First-principles data

VTaO<sub>5</sub> (I4mm)
functional: DFT-PBEsol
lattice constant a: 5.099 Å
lattice constant c: 9.171 Å
density: 4.344 g/cm³
mean distance to the nearest neighbour: 1.801 Å
shortest distance from O to its first shell of neighbours: 1.757 Å
longest distance from O to its first shell of neighbours: 1.925 Å

Si (P63/mmc)
functional: PET-OMat-S (machine-learned potential)
volume: 14.5 Å³ per atom
experiment: Si (Fd-3m): volume 20.02 Å³/atom (300 K, diffraction)

ordered Sc<sub>0.75</sub>In<sub>0.125</sub>Al<sub>0.125</sub>N (P-42m)
functional: DFT-HSE06
calculated band gap: 3.46 eV

Ti<sub>2</sub>PbCaO<sub>5</sub>Te (Amm2)
functional: HSEsol
calculated smallest direct gap: 0.589 eV

WHfO<sub>5</sub> (Pmn2<sub>1</sub>), (100) in-plane biaxial strain of +1%
functional: DFT-r2SCAN
calculated band gap: 1.33 eV

ordered In<sub>0.4</sub>Al<sub>0.6</sub>As (R3m), (0001) in-plane biaxial strain of -1.5%
functional: DFT-PBEsol
volume: 24.4 Å³ per atom

Mg4ZnCdO6 (Pm), -1% biaxial strain in the (001) plane
functional: DFT-PBE
mean electron mass: 0.29 electron masses

Mg3ZnO4 (Pm-3m), +1% uniaxial strain along [110], other dimensions held
functional: HSE06@PBE
calculated band gap: 3.92 eV

MoRuK<sub>2</sub>O<sub>6</sub> (P4/mmm)
functional: PET-OMat-S (machine-learned potential)
elastic constant C44: 88.13 GPa
Poisson's ratio (Hill average): 0.239
longitudinal speed of sound in a polycrystal: 7.616 km/s
transverse speed of sound in a polycrystal: 4.460 km/s
elastic Debye temperature: 638.8 K

AgSbAsI (Pmc2<sub>1</sub>)
functional: DFT-PBEsol
density of states within about 0.4 eV of the Fermi level: 0.328 states/eV per atom

GaAlO<sub>3</sub> (Cm)
functional: PBE+D4
volume: 13.7 Å³ per atom

HfVSn2S8 (C2/m)
functional: MACE-MPA-0 (machine-learned potential)
shear modulus (Hill average): 22.72 GPa
Young's modulus (Hill average): 57.83 GPa

ordered Cd<sub>0.5</sub>Zn<sub>0.5</sub>SiO<sub>3</sub> (R3)
functional: HSE06+D3(BJ)
calculated smallest direct gap: 4.684 eV

ordered Cd<sub>0.5</sub>Zn<sub>0.5</sub>S<sub>0.5</sub>Se<sub>0.5</sub> (Pmm2), +1.6% biaxial strain in (001), no Poisson relaxation
functional: GLLB-SC
calculated band gap: 1.77 eV
experiment: Cd0.5Zn0.5S0.5Se0.5 (wurtzite, P63mc): band gap 2.45 eV (film, 300 K, optical transmission)

Sn<sub>2</sub>Si (Imm2), pressure: 4 GPa
functional: LAK
calculated band gap: 0.67 eV

InTaMgC (P-6m2)
functional: SevenNet-l3i5 (machine-learned potential)
lowest optical phonon at the zone centre (negative if imaginary): 30.06 cm⁻¹

Rb2AgTaS4 (Fddd), on the lattice of Cs2AgTaS4
functional: DFT-r2SCAN
remark: doubtful
mean electron mass: 1.50 electron masses

PdCo<sub>2</sub>RuSi<sub>8</sub> (P4/mmm)
functional: MACE-MPA-0 (machine-learned potential)
shear modulus (Hill average): 40.74 GPa
Young's modulus (Hill average): 113.0 GPa
elastic constant C11: 210.2 GPa
elastic constant C12: 131.9 GPa
elastic constant C13: 152.9 GPa
elastic constant C33: 198.4 GPa

In<sub>3</sub>Se<sub>2</sub>S (Cm), (001) in-plane biaxial strain of -1.5%
functional: PBE+D3(BJ)
volume: 27.8 Å³ per atom

Ni<sub>5</sub>CoO<sub>6</sub> (P-3m1), (0001) in-plane biaxial strain of +1.2%
functional: SCAN
largest spin moment on one atom: 2.584 μB

SnZrS<sub>2</sub>Se<sub>2</sub> (C2)
functional: DFT-PBEsol
remark: doubtful: it relaxed to a cell whose proportions differ from the given one's by over 8%
volume: 29.3 Å³ per atom

WMo<sub>2</sub>Hf<sub>3</sub>C<sub>3</sub>N<sub>3</sub> (P31m), (0001) in-plane biaxial strain of -1%
functional: DFT-PBEsol
density of states within about 0.4 eV of the Fermi level: 0.355 states/eV per atom
energy relative to the unstrained cell: 5.077 meV/atom
mean in-plane stress, positive in tension: -7.346 GPa

HfSrCl<sub>2</sub> (P-3m1)
functional: DFT-PBEsol
energy of formation: -0.96 eV per atom

NiAs-type SnAu, uniaxial [11-20] strain of -1%
functional: LAK
density of states within about 0.2 eV of the Fermi level: 0.334 states/eV per atom
mean Fermi velocity: 11.60 10⁵ m/s
energy relative to the unstrained cell: 0.227 meV/atom
uniaxial stress, positive in tension: -0.279 GPa